Experiment gives unstrained CrLaO3 (Pnma) a density of 6770 kg/m³ (298 K, from lattice constants). Experiment gives unstrained CrLaO3 (R-3c) a = 5.53, c = 13.354 Å (diffraction). With DFT (PBEsol), we obtain for rhombohedral perovskite CrLaO₃ (uniaxial strain ∥ [0001]: +1.5%) a cell length a of 5.454 Å, a lattice constant c of 13.32 Å, a ρ of 6.938 g/cc, an average distance from each atom to its closest neighbor of 2.044 Å, a shortest La nearest-neighbour distance of 2.414 Å and a largest La–ligand distance in the first coordination shell of 2.739 Å. With MACE-MPA-0 (machine-learned potential), we obtain for Cu2CdMnCl6 [R3] (remark: doubtful: it relaxed to a cell whose proportions differ from the given one's by over 8%) an E_form of -0.94 eV/atom. Calculations on Ta₂LiNaO₄ [P3̄m1] with HSE06@PBE yield a theoretical direct band gap of 2.487 eV. Calculations on Al₄HfNa [Pm] with PET-MAD-S 1.6 (machine-learned potential) yield a bulk modulus B0 of 74 GPa.